Calculated properties

HgMgSeTe in Pmm2, no. 25 was studied in PET-OMat-S (machine-learned potential), where its bulk elastic modulus equals 38 GPa.

Within SevenNet-0 (machine-learned potential), Al4Ni3Cu in P4/mmm, no. 123 is found to have a bulk elastic modulus of 141 GPa.

CdVLu in Fmm2, no. 42 was studied in MACE-MPA-0 (machine-learned potential) (remark: doubtful: it relaxed to a cell whose proportions differ from the given one's by over 8%), where its bulk elastic modulus equals 68 GPa.

Ca3PF3 in Pm-3m was studied in SevenNet-0 (machine-learned potential), where its bulk elastic modulus equals 57 GPa.

Within vdW-DF-cx, 4H-Ge is found to have a bulk elastic modulus of 64 GPa. In the lab, Ge (phase not stated) shows a bulk modulus of 76.8 GPa (single crystal, 73 K, from single-crystal stiffnesses).

HfZrTi2Re8 in P3m1 was studied in PET-OMat-S (machine-learned potential), where its bulk elastic modulus equals 255 GPa.

Within PBEsol, TiC in Fm-3m, no. 225 (lattice parameters set to TiN values) is found to have a bulk elastic modulus of 341 GPa. As measured, unstrained TiC (rock-salt, Fm-3m) has a bulk modulus of 242 GPa.

Within GFN1-xTB (tight binding), Si9C in Cm, no. 8 is found to have a bulk elastic modulus of 99 GPa.

Cu2O in Pn-3m, no. 224 was studied in PBEsol (remark: doubtful), where its bulk elastic modulus equals 130 GPa. In the lab, Cu2O (Pn-3m) shows a bulk modulus of 110 GPa (cuprite, low-temperature limit).

Sc2LiNaSe4 in P4/mmm, no. 123 was studied in PET-OMAD-S (machine-learned potential), where its bulk elastic modulus equals 61 GPa.

vacancy-ordered double perovskite PbCs2Cl6 in Fm-3m, no. 225 was studied in PBE, where its bulk elastic modulus equals 8 GPa.

Ti2VZrGe2Si6 in C2, no. 5 was studied in PET-OMat-S (machine-learned potential), where its bulk elastic modulus equals 134 GPa.

Ge2Sn2S3Se in Cm, no. 8 was studied in SevenNet-l3i5 (machine-learned potential), where its bulk elastic modulus equals 33 GPa.

Within PW91, CuZr in Pm-3m, no. 221 is found to have a bulk elastic modulus of 127 GPa. Experimentally, CuZr (amorphous) has a bulk modulus of 121.5 GPa (ultrasonic velocity).

AlW4C3 in P6_3/mmc, no. 194 was studied in MACE-MPA-0 (machine-learned potential), where its bulk elastic modulus equals 273 GPa.

Within SevenNet-l3i5 (machine-learned potential), AlGaSc2O6 in Cm, no. 8 is found to have a bulk elastic modulus of 121 GPa.

AlGaP2 in P3m1, no. 156 was studied in PBE, where its bulk elastic modulus equals 80 GPa.

Al3WN2 in Imm2, no. 44 was studied in PET-MAD-S 1.6 (machine-learned potential) (remark: doubtful: it relaxed to a cell whose proportions differ from the given one's by over 8%), where its bulk elastic modulus equals 191 GPa.

K3Sr in Pm-3m was studied in PBEsol, where its bulk elastic modulus equals 5 GPa.

Within PET-MAD-S 1.6 (machine-learned potential), InY2N3 in P-3m1, no. 164 is found to have a bulk elastic modulus of 154 GPa.

Within PBEsol, Ga2ZnNi in P-3m1, no. 164 is found to have a bulk elastic modulus of 78 GPa.

InLiO2 in P4/nmm, no. 129 was studied in SevenNet-0+D3(BJ) (machine-learned potential), where its bulk elastic modulus equals 107 GPa.

Within PBE, CoTi in Pm-3m is found to have a bulk elastic modulus of 165 GPa. Experimentally, CoTi (Pm-3m) has a bulk modulus of 154 GPa.

Within AM05, Ta2PSbS2 in Cm, no. 8 is found to have a bulk elastic modulus of 89 GPa.

Within MACE-MPA-0 (machine-learned potential), Pb4Se3S in Pm-3m, no. 221 is found to have a bulk elastic modulus of 45 GPa.

In6P3As2Sb in P-4m2, no. 115 was studied in PBEsol, where its bulk elastic modulus equals 58 GPa.

ZnSiN2 in R3m, no. 160 was studied in PBE+D3(BJ), where its bulk elastic modulus equals 176 GPa.

Within PET-OMat-S (machine-learned potential), InCuAuLi in F-43m, no. 216 is found to have a bulk elastic modulus of 80 GPa.

Zn2SSe in P-4m2, no. 115 was studied in CHGNet 0.3.0 (machine-learned potential), where its bulk elastic modulus equals 38 GPa.

Within MACE-MPA-0 (machine-learned potential), RhIrAl2 in P4/mmm is found to have a bulk elastic modulus of 230 GPa.

Within PBEsol, tetragonal WO3 in P4/nmm, no. 129 is found to have a bulk elastic modulus of 187 GPa. Experiment gives WO3 (P21/c) a bulk modulus of 27 GPa.

Within SevenNet-0 (machine-learned potential), InAsO4 in Cmcm, no. 63 is found to have a bulk elastic modulus of 67 GPa.